Calculated properties

Compound	Symmetry	System	Method	Remark	Result	measured
MgZn4S5 (magnesium zinc sulfide)	#166	-	r2SCAN	-	theoretical E_gap 0.62 eV	-
2H-WS2	P63/mmc	-2% biaxial strain in the (0001) plane	r2SCAN+D3(BJ)	without LO-TO splitting	highest phonon wavenumber at q = 0 (without LO–TO splitting) 453 cm-1	WS2 (P63/mmc): highest zone-centre phonon 438 cm⁻¹ (at 300 K, by infrared reflectance, on a pressed pellet)
Zn6S2TeSe3	P1	-	N12-SX	-	theoretical E_gap 2.54 eV	-
Al7NAs6	#146	-	GFN1-xTB (tight binding)	-	volume 19.8 Å^3/atom	-
Bi4Se3 (bismuth selenide)	#166	-	r2SCAN+D3(BJ)	-	lowest optical-branch frequency at the BZ center (negative for an imaginary mode) 14.03 cm-1	-
Mg2SrPAs	#156	-	TASK	-	me* 0.41 mₑ	-
Na2CsSbSe2S2	#42	-	PBEsol	-	vL (polycrystal) 2.550 km s⁻¹; transverse elastic wave velocity in the polycrystal 1.307 km s⁻¹; ΘD (elastic) 139.8 K	-
Al3PAsSb	#20	at 1.5 gigapascals	PBEsol	without LO-TO splitting	highest phonon wavenumber at q = 0 (without LO–TO splitting) 427 cm-1	-
ScAlN2 (scandium aluminum nitride)	#123	biaxial ε∥ = +0.8%, (001) plane	HSE06	-	theoretical E_gap 1.83 eV	-
Na2ThAs2	P-3m1	on the lattice of Na2ThP2	HSE06	-	theoretical E_gap 1.78 eV	-
Y2PBi	#129	-	PBEsol	doubtful: the cell is unstable against strain in DFT	c11 -107.0 GPa; c12 218.5 GPa; c13 31.83 GPa; c33 84.23 GPa; c44 4.84 GPa	-
Fe6Al3VSi2 (iron aluminum vanadium silicide)	#65	[001] axis strained by +1.6%, remaining dimensions unchanged	HISS	-	theoretical E_gap 0.00 eV	-
Sn2GeSi2	R-3m	-	r2SCAN	without LO-TO splitting	highest phonon wavenumber at q = 0 (without LO–TO splitting) 402 cm-1	-
Ti3W2 intermetallic	#166	-	HISS	-	density of states within about 0.2 eV of the Fermi energy 0.485 states/eV per atom	-
SnMg2GeN4	#82	-	PET-MAD-S 1.6 (machine-learned potential)	-	formation energy -0.62 eV per atom	-
Al2InAs2Sb	#156	-	PBEsol+D3	-	transverse elastic wave velocity in the polycrystal 2.587 km s⁻¹; ΘD (elastic) 288.2 K	-
FeScB2O6	#148	-	PBEsol	not the ground state	lowest optical-branch frequency at the BZ center (negative for an imaginary mode) 185.7 cm-1	-
SiGeO4	#9	biaxial ε∥ = -0.8%, (001) plane	r2SCAN	-	strain energy Es 0.423 meV atom⁻¹; average in-plane stress (tensile positive) -0.552 GPa	-
In3Zn3Pt2PdZr3	#44	-	PBEsol	-	formation energy -0.55 eV per atom	-
WTe2 (tungsten telluride)	#12	-	rev-vdW-DF2	-	density of states within about 0.2 eV of the Fermi energy 0.235 states/eV per atom; structural energy difference relative to the R3m form -32.34 meV atom⁻¹	-
MgScCuZn intermetallic	#216	-	HISS	-	volume 17.1 Å^3/atom	-
MoWAu10 intermetallic	#12	-	MACE-MPA-0 (machine-learned potential)	-	bulk modulus B 149 GPa	-
Au2Al2SSe3	C2	-	HLE17	-	theoretical direct gap Eg,dir 2.749 eV	-
AlB3P2As2	#156	-	PBEsol	without LO-TO splitting	highest phonon wavenumber at q = 0 (without LO–TO splitting) 729 cm-1	-
LiHfRhGe	F-43m	-	PET-MAD-S 1.6 (machine-learned potential)	-	VRH shear modulus G 41.39 GPa; aggregate Young's modulus Y (VRH) 112.9 GPa; c11 159.0 GPa; c12 128.3 GPa; c44 78.37 GPa; Poisson's ratio (Voigt–Reuss–Hill average) 0.364	-
SnSi3 (tin silicide)	#63	-	WC	-	volume 23.2 Å^3/atom	-
ScZn2	P6/mmm	-	RPA@r2SCAN	-	formation energy -0.35 eV per atom	-
NbFe2In	Fm-3m	+1% biaxial strain in the (110) plane	HSE06	-	lowest optical-branch frequency at the BZ center (negative for an imaginary mode) 179.9 cm-1	-
KInCl3	R3	-	PBEsol	-	relative permittivity εr (electronic contribution, averaged over directions) 3.542; directionally averaged long-wavelength refractive index 1.882	-
Rb2NaInI4 (rubidium sodium indium iodide)	#10	-	LDA	-	me* 0.51 mₑ	-
Ga3PAsBi	#44	-	HSEsol	-	theoretical E_gap 0.21 eV	-
AlAgGeSeS3	#1	-	r2SCAN	-	volume 23.0 Å^3/atom	-